Calculated properties

| Formula | Space group | Case | Theory | Remark | Result | observed |
|---|---|---|---|---|---|---|
| Au4Cu | R-3m | Pt_Au center (next to 12 Au), 1 in 28 | PET-OMat-S (machine-learned potential) | - | ΔE_sub -0.02 eV | - |
| Nb2O5 (diniobium pentoxide) | - | neutral V_O center (site 1 of 5) in a sheet, 28-atom cell | r²SCAN | - | conduction band minimum below the vacuum level 6.36 eV | - |
| Ru (elemental ruthenium) | - | (0001) surface, 4.3 Å film | r²SCAN | - | mean density of states in a window of roughly ±0.2 eV centred on EF 1.356 states/eV per atom | - |
| Cs2Pb2BrCl5 | I4/mmm | - | GGA-PBEsol | doubtful: the cell and its end members may not have kept one structure | energy of mixing ΔE_mix (reference states: CsPbBr3 and CsPbCl3, both in space group Pm-3m) 1.397 meV atom⁻¹ | - |
| h-BN-type magnesium monoxide | - | (0001) surface, 12.7 Å film | GGA-PBE | - | IP 5.51 eV | MgO (Fm-3m): ionisation energy = 6.7 eV (MIES) |
| MnO (manganous oxide) | R-3m | Cl_O center, 1 in 14 | PBE+U | doubtful | total spin moment ms of the cell 0.001 Bohr magnetons; maximum site-projected spin moment 4.536 Bohr magnetons | - |
| Sc4In2YGaN8 | Immm | - | GGA-PBE | - | crystal density 5.786 g/cm^3; average nearest-neighbor distance 2.263 angstrom; a-axis length 6.463 angstrom; unit-cell edge length b 6.470 angstrom; unit-cell edge length c 9.335 angstrom; Y–neighbour distance averaged over the 6 closest atoms 2.313 angstrom | - |
| Sc4Ir7Si6 | Im-3m | Hf_Sc center, 1 in 8 | optB88-vdW | - | mean density of states in a window of roughly ±0.4 eV centred on EF 0.421 states/eV per atom | - |
| Pb3S2Se | I4/mmm | (110) surface, 11.9 Å film | PBE0@PBE | - | computed lowest direct band-gap energy E_dir 2.168 eV | - |
| MnNi2In | Fm-3m | neutral Ni_Mn center, 32-atom cell | r²SCAN | - | mean density of states in a window of roughly ±0.4 eV centred on EF 0.601 states/eV per atom; spin polarisation in the vicinity of the Fermi level -42.56 %; total spin moment ms of the cell 35.77 Bohr magnetons; maximum site-projected spin moment 3.944 Bohr magnetons | - |
| CoAl3 | P4/mmm | (110) surface, 7.8 Å film | GGA-PBE | doubtful | mean density of states in a window of roughly ±0.2 eV centred on EF 0.743 states/eV per atom | - |
| Rh2Al9 | P2_1/c | - | DFT-LDA | - | mean density of states in a window of roughly ±0.4 eV centred on EF 0.244 states/eV per atom | - |
| Ni (nickel) | - | (001) surface, 5.2 Å film | PW91 | doubtful: it includes the strain energy of another functional's geometry | E_surf 2.22 J/m2 | Ni (Fm-3m): mean surface energy = 1.73 J/m² |
| FePdSi4 | R-3m | - | r²SCAN | - | mean density of states in a window of roughly ±0.4 eV centred on EF 0.331 states/eV per atom | - |
| In2GaAl4PAs6 | Cm | - | GGA-PBE | - | average electron effective mass 0.07 m_0 | - |
| Mg2ZnO3 | P-3m1 | - | r²SCAN | - | computed max. energy gap near EF 2.828 eV; computed occupied-unoccupied gap 2.828 eV | - |
| CdMg3O4 | Amm2 | In substituting for Cd, 1 in 4 | PET-OMat-S (machine-learned potential) | - | ΔE_sub -0.18 eV | - |
| InScGa2Al2N6 | Cm | - | AM05 | - | computed band gap Eg 1.88 eV | - |
| PtAgCu2 | Pmm2 | - | GGA-PBEsol | - | bulk modulus K 175 GPa | - |
| BaTe2O6 | Cmcm | - | r²SCAN | - | static dielectric constant 26.9 | static permittivity = 21 (ceramic, at microwave frequency) |
| Mn2Fe3 | C2/m | - | MEAM (force field) | - | lowest zone-centre optic mode frequency (negative when imaginary) 187.5 1/cm | - |
| L10 FeNi | P4/mmm | (110) surface, 8.7 Å film | GGA-PBEsol | - | net magnetic moment μ 1.70 μ_B/atom | - |
| BaSrHf2O6 | P4/mmm | - | r²SCAN | - | computed band gap Eg 4.21 eV | - |
| CaPt5 | P6/mmm | - | r²SCAN | - | crystal density 15.46 g/cm^3; average nearest-neighbor distance 2.750 angstrom; a-axis length 5.358 angstrom; unit-cell edge length c 4.388 angstrom; Pt–neighbour distance averaged over the 6 closest atoms 2.682 angstrom | a = 5.322, c = 4.368 Å |
| MoPt | - | (001) slab, about 10 Å thick ({10-10} on the underlying hexagonal axes) | GGA-PBE | - | mean density of states in a window of roughly ±0.2 eV centred on EF 0.923 states/eV per atom | - |
| CoNi2Al3 | P-3m1 | (10-10) surface, 10.5 Å film | GGA-PBEsol | - | work function 4.48 eV | - |
| ZrN (zirconium(III) nitride) | P6_3/mmc | (10-10) surface, 11.0 Å film | revPBE | doubtful: it includes the strain energy of another functional's geometry | E_surf 1.51 J/m2 | - |
| ordered Ta0.25Nb0.75 | Fm-3m | (110) surface, 7.0 Å film | PET-MAD-S 1.6 (machine-learned potential) | - | E_surf 2.28 J/m2 | - |
| Sc3TiN4 | Pm-3m | - | GGA-PBEsol | - | volume per atom 10.6 A^3/atom | - |
| Ir3Te2Se4 | Cm | - | PET-MAD-S 1.6 (machine-learned potential) | - | bulk modulus K 95 GPa | - |
| NiGe | - | (001) film, about 9 Å thick, with Si for the outermost Ge | r²SCAN | doubtful | mean density of states in a window of roughly ±0.2 eV centred on EF 0.500 states/eV per atom | - |
| CsCl-type ruthenium monosilicide | Pm-3m | (110) surface, 4.2 Å film | PW91 | doubtful: it includes the strain energy of another functional's geometry | E_surf 1.83 J/m2 | - |